Ca₄TiN₄ (space group #63) | DFT-r2SCAN | mean atomic volume: 16.0 Å3/atom [experiment: Ca4TiN4 (P-1): volume = 15.77 Å³/atom (diffraction)]
Tl9GaTi3O12 (space group Pm) | DFT-r2SCAN | mean atomic volume: 19.4 Å3/atom
Cu₄O₃(O₂) (space group #5) | r²SCAN+U+rVV10 | mean atomic volume: 10.0 Å3/atom
CaNi4As2 (space group P42/mnm) | DFT-r2SCAN | mean atomic volume: 13.9 Å3/atom
NaNd2FeO6 (space group P21/c) | r²SCAN+U | mean atomic volume: 12.2 Å3/atom
BaCaLuHO₃ (space group #62) | DFT-r2SCAN | mean atomic volume: 15.2 Å3/atom
NaAgSiS₃ (space group #20) | r²SCAN+rVV10 | mean atomic volume: 21.8 Å3/atom
ZrAs₂ (zirconium diarsenide) (space group #58) | DFT-r2SCAN | mean atomic volume: 19.8 Å3/atom [experiment: ZrAs2 (Pnma): volume = 18.87 Å³/atom (diffraction)]
CaLa₃Al₆Th₂O₁₈ (space group #5) | DFT-r2SCAN | mean atomic volume: 10.8 Å3/atom
PbBr2 (space group P-3m1) | r²SCAN+rVV10 | mean atomic volume: 35.1 Å3/atom [experiment: PbBr2 (Pnma): volume = 30.32 Å³/atom (diffraction)]
GdHf₃Ti₈O₂₃Cl (space group #1) | DFT-r2SCAN | mean atomic volume: 11.9 Å3/atom
CsAlAs₂S₅ (space group #1) | DFT-r2SCAN | mean atomic volume: 28.2 Å3/atom
Hf₂Bi₂N (space group #166) | vdW-DF-cx | mean atomic volume: 21.0 Å3/atom
Ba₆Sr₄La₂Cu₃O₆N₆ (space group #69) | DFT-PBEsol | mean atomic volume: 19.0 Å3/atom
HgIr₂Se₄ (space group #227) | r²SCANh | mean atomic volume: 21.9 Å3/atom
RbGa₃O₅ (space group #167) | DFT-r2SCAN | mean atomic volume: 11.5 Å3/atom